compound	symmetry	system	method	remark	result	expt.
CdGa4P4S	#160	ε_biax = +0.75% in the (10-10) plane	r2SCAN meta-GGA	-	volume 21.3 Å³/atom	-
HfZrSi4C6	#8	(001) biaxial strain, ε∥ = +2%, ε⊥ = 0	r2SCAN meta-GGA	-	computed band gap 0.77 eV	-
K2NiF4-type Ca2SiO4	-	-	DFT (PBEsol)	-	bulk modulus 167 GPa	Ca2SiO4 (P21/c): bulk modulus = 103 GPa (powder)
CoPtNiSi3	#25	ε_biax = -1% in the (100) plane	r2SCAN meta-GGA	-	lattice constant a 3.788 Å; lattice constant b 3.758 Å; lattice constant c 5.671 Å; density 8.166 g/cm³; mean distance to the nearest neighbour 2.321 Å; shortest distance from Ni to its first shell of neighbours 2.270 Å	-
AgAuCl4	#12	+4.5% [001] uniaxial strain, lateral dimensions fixed	evGW0@r2SCAN	-	computed smallest direct gap 3.685 eV	-
C18H12Br4	#2	(001) biaxial strain, ε∥ = +2.4%, ε⊥ = 0	r2SCAN+D3(BJ)	doubtful	hole mass (harmonic mean over directions) 0.634 m_e	-
Mo3Co3Ag2	#25	-	HSE06 hybrid DFT	-	computed band gap 0.00 eV	-
Pb3CdS2Se2	#160	ε_biax = -0.75% in the (11-20) plane	DFT (PBEsol)	-	hole mass (harmonic mean over directions) 0.245 m_e; energy relative to the unstrained cell 0.864 meV/atom; mean in-plane stress, positive in tension -0.678 GPa	-
Au2SiSe3	#36	cell parameters taken from Ag2SiSe3	B1WC	-	computed band gap 2.29 eV	-
CdSnO2	#25	-	r2SCAN+D3(BJ)	-	lattice constant a 3.797 Å; lattice constant b 11.06 Å; lattice constant c 4.779 Å; density 6.531 g/cm³; mean distance to the nearest neighbour 2.160 Å; shortest distance from O to its first shell of neighbours 2.138 Å	-
TlRhSe2	#166	-	DFT (PBEsol)	-	elastic constant C13 48.30 GPa; elastic constant C33 62.74 GPa; elastic constant C44 19.53 GPa; Poisson's ratio (Hill average) 0.348; longitudinal speed of sound in a polycrystal 3.179 km/s; transverse speed of sound in a polycrystal 1.534 km/s	-
Mg2SbAs3	#36	pressure: 1.5 GPa	HSE06 hybrid DFT	-	computed smallest direct gap 1.464 eV	-
HgMoF6	#148	-	GAM	-	computed band gap 0.49 eV	-
MnPtO4	C2/m	-	r2SCAN+D3(BJ)	-	largest spin moment on one atom 2.977 μB	-
ZrSn2S4Se2	Cm	+1.6% uniaxial strain along [010]	rev-vdW-DF2	doubtful	hole mass (harmonic mean over directions) 0.682 m_e	-
SiSn	#225	-	r2SCAN meta-GGA	-	density of states within about 0.2 eV of the Fermi level 0.512 states/eV per atom; mean Fermi velocity 12.93 10⁵ m/s; energy relative to the P3m1 structure 285.5 meV/atom	-